Calculated properties

DFT (r2SCAN) gives BaCoF₄ (barium cobalt fluoride) (No. 36) a largest atomic spin magnetic moment of 2.767 μ_B. Experiment gives BaCoF4 (Cmc21) an ordered moment of 3.4 μB (for Co, 4.7 K).
DFT (r2SCAN) gives K₄FeO₃ (potassium iron oxide) (No. 12) a largest atomic spin magnetic moment of 3.540 μ_B.
DFT (PBE) gives SrMn₉P₅ (strontium manganese phosphide) (No. 194) a largest atomic spin magnetic moment of 1.580 μ_B.
PBE+U gives Na₂NiVF₇ (sodium nickel vanadium fluoride) (No. 74) a largest atomic spin magnetic moment of 1.880 μ_B.
rev-vdW-DF2 gives TiMo₂ReS₈ (titanium molybdenum rhenium sulfide) (No. 187) a largest atomic spin magnetic moment of 0.469 μ_B.
DFT (PBEsol) gives V2GeO4F2 (Pnma) a largest atomic spin magnetic moment of 1.457 μ_B.
PBE+U gives K₃PdCoO₄ (potassium palladium cobalt oxide) (No. 63) a largest atomic spin magnetic moment of 1.850 μ_B.
PBE+U predicts that LiCdNiF6 (P-31c) has a largest atomic spin magnetic moment of 2.330 μ_B.
DFT (PBE) gives Bi₂FeAlO₆ (bismuth iron aluminum oxide) (No. 148) (+2% biaxial strain in (0001), no Poisson relaxation) a largest atomic spin magnetic moment of 3.977 μ_B, a strain-induced change in total energy of 9.062 meV/atom and a ⟨σ∥⟩ (tension positive) of 6.176 GPa.
DFT (r2SCAN) predicts that RbMoIn₂F₆ (rubidium molybdenum indium fluoride) (No. 225) has a largest atomic spin magnetic moment of 2.559 μ_B.
hybrid DFT (HSE06) predicts that VNbO₄ (vanadium niobium oxide) (No. 65) (-1.5% [100] uniaxial strain) has a largest atomic spin magnetic moment of 1.470 μ_B.
DFT (r2SCAN) predicts that ordered Hf₀.₅Ti₀.₅VO₄ (No. 21) has a largest atomic spin magnetic moment of 0.848 μ_B.
r2SCAN+rVV10 predicts that ordered MnPS₁.₅Se₁.₅ (No. 146) has a largest atomic spin magnetic moment of 4.376 μ_B. In the lab, MnPS1.5Se1.5 (alloy, layered rhombohedral, MnPSe3 type, R-3) shows an ordered moment of 4.37 μB (for Mn, 15 K, neutron magnetic PDF).
rVV10 predicts that ordered MnS₀.₅Se₀.₅ (No. 99) (+0.5% equibiaxial strain in (001)) has a largest atomic spin magnetic moment of 3.394 μ_B, a strain-induced change in total energy of 0.222 meV/atom and a ⟨σ∥⟩ (tension positive) of 0.336 GPa.
hybrid DFT (HSE06) predicts that LiV2O5 (Pmmn) has a largest atomic spin magnetic moment of 0.615 μ_B.
DFT (PBEsol) predicts that CaMnSSe (Cm) (+0.8% uniaxial strain along [100]) has a largest atomic spin magnetic moment of 4.143 μ_B, a strain-induced change in total energy of 0.277 meV/atom and a σ_uniaxial (tensile > 0) of 0.623 GPa.
revPBE predicts that normal spinel cobalt gallate (+2% [110] uniaxial strain) has a largest atomic spin magnetic moment of 2.618 μ_B.
DFT (PBEsol) gives the Ce-La-Zn compound CeLaZn₄ (No. 44) (+0.75% equibiaxial strain in (001)) a largest atomic spin magnetic moment of 0.345 μ_B, a strain-induced change in total energy of 0.475 meV/atom and a ⟨σ∥⟩ (tension positive) of 0.581 GPa.
revPBE predicts that FeNiF4 (Cmmm) has a largest atomic spin magnetic moment of 3.776 μ_B.
DFT (PBE) gives hexagonal SmH₃O₃ a largest atomic spin magnetic moment of 4.959 μ_B.
DFT (r2SCAN) gives KMn₃NbO₉ (potassium manganese niobium oxide) (No. 31) a largest atomic spin magnetic moment of 3.000 μ_B.
DFT (PBE) gives α-cobalt(II) sulfate (alternating spin-up and spin-down (001) planes) a largest atomic spin magnetic moment of 2.558 μ_B and a ΔE vs. the FM-initialized calculation of -22.47 meV per Co atom. In the lab, CoSO4 (α, Cmcm) shows an ordered moment of 3.3 μB (for Co, 4.2 K).
hybrid DFT (HSE06) predicts that MnPtTe₂ (manganese platinum telluride) (No. 51) (+2% axial strain along [100] at fixed cross-section) has a largest atomic spin magnetic moment of 4.206 μ_B.
DFT (PBEsol) predicts that CaMnO3 (I4/mcm) has a largest atomic spin magnetic moment of 2.484 μ_B. In the lab, CaMnO3 (perovskite, Pnma) shows an ordered moment of 2.7 μB (for Mn, 97% of Mn as Mn4+).